First-principles data

crystal, space group, case, method, remark, result, experiment
cuprite Cu2O(111) surface, -, 12.2 Å film, HSEsol, -, theoretical smallest direct gap 1.846 eV, bulk Cu2O (Pn-3m): band gap = 2.2 eV (0 K)
CdZnTe2, P3m1, "(11-20) surface, 4.4 Å film", PBE0@PBE, -, theoretical band gap 3.9 eV, -
cubic ordered Al0.25Ga0.75P, P-43m, -, PBEsol, -, shear modulus (Hill average) 51.25 GPa; Young's modulus (Hill average) 128.1 GPa; elastic constant C11 133.1 GPa; elastic constant C12 61.65 GPa; elastic constant C44 65.28 GPa, -
orthorhombic GaAlO3(100) surface, Pmn21, 9.2 Å film, PBEsol, "doubtful: the cells may differ in a second way, such as a distortion that only some of them made, so their differences needn't come from the stated change", surface energy 0.9 J/m2, -
monoclinic Al4GeO8, C2/m, -, rigid-ion Morse (force field), -, shear modulus (Hill average) 97.67 GPa; Young's modulus (Hill average) 252.1 GPa; Poisson's ratio (Hill average) 0.291; longitudinal speed of sound in a polycrystal 8.966 km/s; transverse speed of sound in a polycrystal 4.870 km/s; elastic Debye temperature 761.9 K, -
tetragonal AgInSe2(100) surface, P4/nmm, 5.9 Å film, r²SCAN, -, surface energy 0.6 J/m2, -
tetragonal ordered NaBr0.5Cl0.5, P4/mmm, -, PBEsol, -, mean electronic relative permittivity 2.751; long-wavelength refractive index (mean over directions) 1.659; birefringence (extraordinary less ordinary index) -0.006, -
Na2Mn2CS, P4mm, "neutral Mn interstitial, 24-atom cell, from the pure elements", SevenNet-l3i5 (machine-learned potential), doubtful: it relaxed to a cell whose proportions differ from the given one's by over 8%, formation energy 0.8 eV, -
PbFCl, P63/mmc, -, r²SCAN, -, lattice constant a 4.226 Å; lattice constant c 8.180 Å; density 6.869 g/cm³; mean distance to the nearest neighbour 2.688 Å; shortest distance between two atoms 2.440 Å, "PbFCl (matlockite, P4/nmm): density = 7.05 g/cm³"
triclinic Sn3Se4S2, P-1, -, PBE+D3(BJ), -, mean distance from Se to its 3 nearest neighbours 2.723 Å, -
orthorhombic AuIn4(110) surface, Ccce, 8.5 Å film, r²SCAN, doubtful, density of states within about 0.2 eV of the Fermi level 0.350 states/eV per atom, -
BiSb3Se2Te4, Cm, -, PET-OMat-S+D3(BJ) (machine-learned potential), -, lowest optical phonon at the zone centre (negative if imaginary) 42.18 cm⁻¹, -
CuAu-ordered Ga0.5Al0.5N, -, "phosphorus dopant on a nitrogen site (P_N), 1 in 16", PBE, -, theoretical widest gap near the Fermi level 1.764 eV; theoretical gap between filled and empty levels 1.764 eV, -
Ga6AlAs6Sb, P1, "neutral Sb-on-Ga antisite (site 3 of 6), 28-atom cell, from the pure elements", SevenNet-l3i5 (machine-learned potential), -, formation energy 1.4 eV, -
orthorhombic MnSiN2, Pna21, -, PBE0, -, theoretical widest gap near the Fermi level 4.615 eV; theoretical gap between filled and empty levels 4.615 eV; largest spin moment on one atom 3.982 μB, "band gap = 3.5 eV (powder, diffuse reflectance)"
GeCrTe3, -, sheet, PBE, -, electron affinity 4.6 eV, -